Calculated properties

ordered Sc0.6In0.4N [Immm, #71] | LDA (VWN) | calculated bandgap energy 0.92 eV
TaYSr2O6 [P21/c, #14], under 4 GPa pressure | HSE | calculated bandgap energy 5.51 eV; vs experimental value: TaYSr2O6 (P21/c) at ambient pressure: band gap = 4.7 eV (powder, diffuse reflectance)
WTiCdO6 [P-31c, #163] | DD-RSH-CAM | calculated bandgap energy 5.00 eV
ZnTe [P6422, #181], under 4 GPa pressure | HSE | calculated bandgap energy 1.54 eV; vs experimental value: ZnTe (phase not stated) at ambient pressure: band gap = 2.26 eV (300 K, direct; zincblende and wurtzite not distinguished)
ZnTiF6 [Fm-3m], at 8 GPa | GW (G0W0@r²SCAN) | calculated bandgap energy 8.59 eV
C6H6GaIO2 [P-1] | HSE06+D3 | calculated bandgap energy 4.31 eV
AuS2Cl [C2221], +0.5% uniaxial strain along [100] | DD-r²SCANH | calculated bandgap energy 1.87 eV
Cu2Ir3Ho [P6/mmm, #191], in the unit cell of HoCo3Cu2 | GGA-PBEsol | calculated bandgap energy 0.00 eV
MnCaPH [P63mc, #186], in the unit cell of CaCdPH | WC | calculated bandgap energy 0.00 eV
AuCs2H5 [I4mm, #107], (001) plane strained biaxially by -1% | HSE | calculated bandgap energy 2.31 eV
Sn3Ti2SSe9 [P3m1] | B3PW91 | calculated bandgap energy 1.04 eV
BiAuCs2 [Cmcm, #63], (001) plane strained biaxially by -1.5% | DD-RSH-CAM | calculated bandgap energy 1.42 eV
Mg2PbSnSe2Te2 [P3m1, #156], -3% (0001) biaxial strain, out-of-plane dimension fixed | DFT-LDA | calculated bandgap energy 0.73 eV
4H-Ag [P63/mmc, #194], ε_[0001] = -3%, uniaxial | mBEEF | calculated bandgap energy 0.00 eV; vs experimental value: unstrained Ag (Fm-3m): band gap = 0 eV (a metal, no gap)
Y2Mo2O7 [Fd-3m], +0.8% uniaxial strain along [001] | HSE | calculated bandgap energy 0.00 eV
NiBaF6 [R-3m, #166], (0001) plane strained biaxially by +3% | DD-r²SCANH | calculated bandgap energy 6.10 eV